DFT results

Q: What does Tersoff (force field) give for GeSi7 [Pm] (+1.5% shear strain between [010] and [100]) (remark: without LO-TO splitting)?
A: The top optical phonon is 531 cm-1.

Q: What does PBE+D4 give for trigonal Cd$_2$SSe [P3m1] (+2.25% biaxial strain in the (0001) plane) (remark: without LO-TO splitting)?
A: The top optical phonon is 253 cm-1.

Task: estimate the DFT-PBE result for zinc-blende InP [F-43m] (remark: without LO-TO splitting).
Answer: top optical phonon 284 cm-1
Experimentally, InP (F-43m) has a highest zone-centre phonon of 306.9 cm⁻¹ (zinc blende (B3), confocal micro-Raman).

Q: What does DFT (LDA) give for a freestanding sheet of ScTeCl (+2.4% uniaxial strain in its plane, at right angles to a shortest lattice vector) (remark: without LO-TO splitting)?
A: The top optical phonon is 454 cm-1.

Task: estimate the PET-OMAD-S (machine-learned potential) result for In2B2PSb3 [P3m1] (remark: without LO-TO splitting).
Answer: top optical phonon 646 cm-1

Q: What does DFT-PBE give for cubic SrTiO3 [Pm-3m] (+1% biaxial strain in the (111) plane) (remark: without LO-TO splitting)?
A: The top optical phonon is 501 cm-1.
Measurements on unstrained SrTiO3 (cubic perovskite, Pm-3m) find a highest zone-centre phonon of 544 cm⁻¹ (single crystal, 300 K, infrared ellipsometry).

Q: What does MACE-MPA-0+D3(BJ) (machine-learned potential) give for wurtzite ZnSe [P63mc] (remark: without LO-TO splitting)?
A: The top optical phonon is 212 cm-1.
As measured, ZnSe (zinc blende, F-43m) has a highest zone-centre phonon of 205 cm⁻¹ (powder, 300 K, Raman scattering).

Task: estimate the DFT-PBE result for rhombohedral GaScO$_3$ [R$\bar{3}$c] (remark: without LO-TO splitting).
Answer: top optical phonon 637 cm-1

Task: estimate the PET-OMat-S (machine-learned potential) result for D022 tantalum trialuminide [I4/mmm] (+2% uniaxial strain along [110], other dimensions held) (remark: without LO-TO splitting).
Answer: top optical phonon 351 cm-1

Q: What does DFT-PBE give for wurtzite beryllium monosulfide (at 10 GPa) (remark: without LO-TO splitting)?
A: The top optical phonon is 666 cm-1.

Task: estimate the revPBE+D3(BJ) result for a freestanding sheet of ZnCl$_2$ (zinc(II) chloride) (-1% biaxial strain in its plane) (remark: without LO-TO splitting).
Answer: top optical phonon 285 cm-1

Task: estimate the DFT-PBE result for cubic RbH (rubidium hydride) [Fm$\bar{3}$m] (on the lattice of KH) (remark: without LO-TO splitting).
Answer: top optical phonon 544 cm-1

Task: estimate the MACE-MPA-0+D3(BJ) (machine-learned potential) result for tetragonal LiAuRe$_2$O$_8$ [I$\bar{4}$] (remark: without LO-TO splitting).
Answer: top optical phonon 935 cm-1

Q: What does PBE+D3 give for cubic AgBr (silver monobromide) [Fm$\bar{3}$m] (on the lattice of AgCl) (remark: without LO-TO splitting)?
A: The top optical phonon is 117 cm-1.
In experiments on unstrained AgBr (NaCl type, Fm-3m), the zone-centre TO phonon is 79 cm⁻¹.

Q: What does PET-OMAD-S (machine-learned potential) give for CdTe (cadmium(II) telluride) (-2.4% biaxial strain in the (001) plane) (remark: without LO-TO splitting)?
A: The top optical phonon is 151 cm-1.
Measurements on unstrained CdTe (F-43m) find a highest zone-centre phonon of 141 cm⁻¹ (Raman scattering).

Q: What does DFT-PBEsol give for hexagonal YSeH [P$\bar{6}$m2] (-1.2% uniaxial strain along [11-20]) (remark: without LO-TO splitting)?
A: The top optical phonon is 1154 cm-1.

Q: What does DFT (r2SCAN) give for Pb2SSe [R-3m] (+1% biaxial strain in the (0001) plane) (remark: without LO-TO splitting)?
A: The top optical phonon is 188 cm-1.

Task: estimate the DFT (LDA) result for PbCdI4 [P3m1] (+1.2% (0001) biaxial strain) (remark: without LO-TO splitting).
Answer: top optical phonon 140 cm-1

Q: What does revPBE+D3(BJ) give for wurtzite BeO [P63mc] (+0.8% biaxial strain in the (10-10) plane) (remark: doubtful; without LO-TO splitting)?
A: The top optical phonon is 1036 cm-1.
Experimentally, unstrained BeO (bromellite, P63mc) has a highest zone-centre phonon of 1097 cm⁻¹ (Raman).

Q: What does GFN1-xTB (tight binding) give for trigonal Ti$_2$N (dititanium nitride) [P$\bar{3}$m1] (remark: without LO-TO splitting)?
A: The top optical phonon is 364 cm-1.

Task: estimate the AM05 result for orthorhombic ZrTiH$_2$ [Pmmm] (remark: without LO-TO splitting).
Answer: top optical phonon 1399 cm-1

Task: estimate the PET-OMAD-S+D3(BJ) (machine-learned potential) result for HfSSe [P3m1] (+2% biaxial strain in the (0001) plane) (remark: without LO-TO splitting).
Answer: top optical phonon 294 cm-1

Task: estimate the SevenNet-0 (machine-learned potential) result for orthorhombic VIr$_2$TaO$_8$ [Cmm2] (remark: without LO-TO splitting).
Answer: top optical phonon 680 cm-1

Task: estimate the DFT-PBE result for tetragonal Al$_2$AsSb [P$\bar{4}$m2] (remark: without LO-TO splitting).
Answer: top optical phonon 348 cm-1